Calculated properties

Compound; Symmetry; Case; experiment; Functional; Remark; Result
LiGaSnSe4; C2, No. 5; -; -; HSE06; -; "lattice parameter a 8.353 angstrom; b-axis length 10.79 angstrom; c-axis length 5.906 angstrom; D_calc 4.511 g/cm^3; mean distance to the closest neighbouring atom 2.460 angstrom"
Hf2Ti3CN4; I4mm; -3% biaxial strain in the (110) plane, other dimensions held; -; GGA-PBEsol; -; "mean distance to the closest neighbouring atom 2.057 angstrom; minimum distance from C to its nearest neighbors 2.033 angstrom; maximum first-shell bond length around carbon 2.180 angstrom"
CaHfN2; I41/amd, No. 141; -; -; HSE06; -; "calculated E_g^dir 1.078 eV; hole effective mass (harmonic mean over directions) 0.408 mₑ"
TiCu3; Fm-3m, No. 225; -; -; r²SCAN; -; cell volume per atom 12.7 A^3/atom
Zn2Hg2S3Te; Pmmm, No. 47; -; -; LDA; doubtful: it includes the strain energy of another functional's geometry; formation energy from the elements -0.38 eV atom⁻¹
LaH2I; R-3m, No. 166; -; -; r2SCAN+D3(BJ); -; B_0 32 GPa
litharge (lead monoxide); -; +6.75% [100]/[001] shear strain; unstrained PbO (P4/nmm): smallest direct gap = 2.84 eV (300 K, optical absorption); vdW-DF-cx; -; calculated E_g^dir 2.020 eV
MnCo2B4; Immm, No. 71; ↑↑↓↓; -; rMS-RPBEl; -; net spin moment 0.00 μ_B/atom